Computed values

## hexagonal MnPdP (#189), spins 120° order
AM05 results
net spin moment: 0.0 μB/atom

## orthorhombic ordered MnSe0.5Te0.5 (#59), +3% biaxial strain in the (001) plane
SCAN+rVV10 results
remark: not the ground state
net spin moment: 2.5 μB/atom

## rokühnite (H4FeO2Cl2), +1.5% uniaxial strain along [001]
r2SCAN meta-GGA results
net spin moment: 0.4 μB/atom
experimental value: unstrained H4FeO2Cl2 (C2/m): saturation moment per atom = 0.4722 μB (in a saturating field, 4 K, static-field magnetization)

## tetragonal Fe2CoPt2Ni (#99)
r2SCAN meta-GGA results
net spin moment: 1.6 μB/atom

## tetragonal EuCuSF (#129), -1% uniaxial strain along [001]
GGA-PBEsol results
net spin moment: 1.8 μB/atom

## Rh2CoAl3 (P4/mmm)
DFT-LDA results
net spin moment: 0.0 μB/atom

## tetragonal MnS2 (#136)
DFT-LDA results
net spin moment: 0.0 μB/atom

## tetragonal CrPt4Ni3 (#139)
HSE06 hybrid DFT results
net spin moment: 0.9 μB/atom